{"formula": "α-GeTe", "xc": "LDA", "calculated max. energy gap near EF [eV]": 0.495, "calculated electronic gap between occupied and empty levels [eV]": 0.495, "observed": "band gap = 0.6 eV (distorted rock salt)"}
{"formula": "MgGeAs2", "sg": "I-42d", "case": "Ga substituting for Ge, 1 in 8", "xc": "vdW-DF", "remark": "doubtful: it includes the strain energy of another functional's geometry", "substitution energy [eV]": 0.00}
{"formula": "BaIrGe", "sg": "#129", "case": "As substitutional on Ge, 1 in 16", "xc": "BEEF-vdW", "remark": "doubtful: it includes the strain energy of another functional's geometry", "substitution energy [eV]": -0.31}
{"formula": "Ru3Sn7", "sg": "Im-3m", "case": "Fe substituting for Sn (7-fold site), 1 in 28", "xc": "r2SCAN", "remark": "doubtful: the moment doesn't fit the electron count, so bands are partly filled on this k-mesh", "net magnetic moment of the simulation cell (spin only) [Bohr magnetons]": 3.75, "largest atomic spin magnetic moment [Bohr magnetons]": 3.367}
{"formula": "ζ-V4C3", "case": "(10-11) surface, 12.5 Å film", "xc": "BEEF-vdW", "work function [eV]": 4.92}
{"formula": "BaH2TeO2F4", "sg": "#31", "case": "Al substitutional on Te, 1 in 4", "xc": "PBEsol", "net magnetic moment of the simulation cell (spin only) [Bohr magnetons]": 1, "largest atomic spin magnetic moment [Bohr magnetons]": 0.160}
{"formula": "Mg8C8GeN15", "sg": "#1", "case": "middle pair", "xc": "HSE06", "calculated max. energy gap near EF [eV]": 2.023, "calculated electronic gap between occupied and empty levels [eV]": 2.023}
{"formula": "Sr2FeGa3", "sg": "#194", "case": "Mn substitutional on Fe, 1 in 6", "xc": "r2SCAN", "remark": "not the ground state", "DOS within ~0.4 eV of EF [states/eV per atom]": 0.449, "degree of spin polarisation around EF [%]": -14.02, "net magnetic moment of the simulation cell (spin only) [Bohr magnetons]": 16.71, "largest atomic spin magnetic moment [Bohr magnetons]": 3.882}